Simulation summary

CaNbSi2O7 (#5) by r²SCAN → cell parameter a 6.797 Å, cell parameter along the b axis 8.607 Å, cell length c 4.631 Å
Pb3Se2Te (P-3m1) by HSE06 → calculated widest band gap in the vicinity of the Fermi level 0.949 eV, calculated HOMO-LUMO gap 0.949 eV
RuSnSe (#14) by PET-OMAD-S (machine-learned potential) → average volume per atom 19.8 Å3/atom
Mo2Al (#164) by GGA-PBEsol → average DOS within approximately ±0.4 eV of the Fermi level 0.505 states/eV per atom
BaTa2O6 (P-31m), (11-20) surface, 5.3 Å film by HSE06 → electron affinity 1.48 eV
BaPbF6 (#166), O-on-F substitution, 2.08% O substitution by HSE06 → calculated widest band gap in the vicinity of the Fermi level 4.130 eV, calculated HOMO-LUMO gap 4.130 eV, total spin moment m_s of the cell 1 Bohr magnetons, largest local magnetic moment (spin contribution) 0.914 Bohr magnetons
Sn2TiO4 (#135), C-on-O substitution (next to 1 Sn and 2 Ti), 1 out of 16 by HSE06 (remark: doubtful) → calculated widest band gap in the vicinity of the Fermi level 0.755 eV; vs experimental value: undoped Sn2TiO4 (P42/mbc): band gap 1.5 eV (powder, surface photovoltage spectroscopy)
Hf3WPd4Si4 (Pm) by SevenNet-0 (machine-learned potential) → elastic Debye temperature θ_D 274.2 K